{"compound": "InAg2SbO6", "space_group": "P-1", "method": "r2SCAN+rVV10", "formation enthalpy [eV/atom]": -1.10}
{"compound": "InLaS2", "space_group": "I41/amd", "method": "HSE06, on optB86b-vdW's cells", "HSE06 band gap change under 1% in-plane tensile strain [meV]": 105}
{"compound": "Be3HgO4", "space_group": "Cm", "method": "r2SCAN+rVV10", "ρ [g/cc]": 6.34, "formation energy with respect to competing phases [meV atom⁻¹]": 54, "atomization energy per atom [eV/atom]": 5.30}
{"compound": "ThTe2", "space_group": "Pnma", "method": "PBEsol", "G-modulus [GPa]": 24, "tensile modulus [GPa]": 65}
{"compound": "CuGe2O5", "space_group": "Pmma", "method": "r2SCAN+rVV10", "formation enthalpy [eV/atom]": -1.56}
{"compound": "Cr3CaCs4I12", "space_group": "Im-3", "method": "r2SCAN+rVV10", "formation enthalpy [eV/atom]": -1.26}
{"compound": "hexagonal InFeO3", "method": "r2SCAN", "ρ [g/cc]": 6.19, "formation energy with respect to competing phases [meV atom⁻¹]": 13, "atomization energy per atom [eV/atom]": 4.87}
{"compound": "ordered Na0.5Li0.5LuN4O12", "space_group": "P1", "method": "HSE06", "computed lowest direct bandgap [eV]": 5.41, "ρ [g/cc]": 2.29}
{"compound": "NbMnFeAl", "space_group": "F-43m", "system": "(110) surface", "method": "r2SCAN", "surface energy per unit area [J m⁻²]": 2.02}
{"compound": "Ru2TeO6", "space_group": "P42/mnm", "method": "HSE06", "formation enthalpy [eV/atom]": -1.00}
{"compound": "Ba2NiSeO6", "space_group": "R-3m", "method": "r2SCAN+U", "formation enthalpy [eV/atom]": -1.95}
{"compound": "Al2FeNiS5", "space_group": "R3m", "method": "r2SCAN+rVV10", "formation enthalpy [eV/atom]": -0.89}
{"compound": "RbCO2N4", "space_group": "C2/c", "method": "r2SCAN+rVV10", "magnetization M [μB per atom]": 0.00}
{"compound": "Au2PtO5", "space_group": "P-1", "method": "r2SCAN+rVV10", "volume per atom [Å³/atom]": 12.3}
{"compound": "Be9BO9N", "space_group": "Pmm2", "system": "(100) surface", "method": "r2SCAN", "remark": "may be polar", "surface energy per unit area [J m⁻²]": 1.90}
{"compound": "PtSiSb2", "space_group": "P31", "method": "r2SCAN+rVV10", "computed band gap Eg [eV]": 0.00}
{"compound": "ZrSc2MgO6", "space_group": "R3", "method": "r2SCAN", "volume per atom [Å³/atom]": 11.6}
{"compound": "WBe3O6", "space_group": "R3", "method": "r2SCAN", "formation enthalpy [eV/atom]": -2.52}
{"compound": "Sn2Ge", "space_group": "Pnma", "method": "r2SCAN", "volume per atom [Å³/atom]": 30.9}
{"compound": "Fe2P-type Mn2P", "method": "r2SCAN", "volume per atom [Å³/atom]": 12.4, "experiment": "volume = 12.26 Å³/atom (diffraction)"}
{"compound": "LiNa5B6O12", "space_group": "P1", "method": "r2SCAN", "volume per atom [Å³/atom]": 8.3}
{"compound": "VHfO3", "space_group": "P63/mmc", "method": "r2SCAN+U", "volume per atom [Å³/atom]": 12.5}
{"compound": "LaF", "space_group": "P4/nmm", "method": "r2SCAN", "formation enthalpy [eV/atom]": -2.82}
{"compound": "Ru2HfSe6", "space_group": "Pnnm", "method": "r2SCAN+rVV10", "volume per atom [Å³/atom]": 20.2}
{"compound": "Be2MoC2", "space_group": "P63/mmc", "method": "r2SCAN", "bulk modulus K [GPa]": 277}
{"compound": "HfPdO4", "space_group": "P21", "method": "r2SCAN", "magnetization M [μB per atom]": 0.00}
{"compound": "FeSeF7", "space_group": "R3c", "method": "r2SCAN+U+rVV10", "ρ [g/cc]": 2.87, "formation energy with respect to competing phases [meV atom⁻¹]": 46}
{"compound": "Mn3Si6O16", "space_group": "P-1", "method": "r2SCAN+U+rVV10", "volume per atom [Å³/atom]": 12.4}
{"compound": "Co2FeMg", "space_group": "R-3m", "method": "r2SCAN", "bulk modulus K [GPa]": 129}
{"compound": "VCu2O3", "space_group": "C2/m", "method": "r2SCAN+U", "remark": "the magnetic order is undecided", "magnetization M [μB per atom]": 0.00}
{"compound": "Co11Ho3B4", "space_group": "P6/mmm", "method": "r2SCAN", "remark": "4f moments left out; the magnetic order is undecided", "magnetization M [μB per atom]": 0.60, "experiment": "Co11Ho3B4 (phase not stated): saturation moment per atom = 0.7656 μB (4.2 K, at 8 T)"}
{"compound": "ZrAlMnO5", "space_group": "P21/c", "method": "r2SCAN+U", "maximum atomic magnetic moment μ_max [Bohr magnetons]": 3.23, "magnetisation μ0M [T]": 0.00, "FM stabilisation energy against the most favourable competing order [meV per magnetic atom]": -23}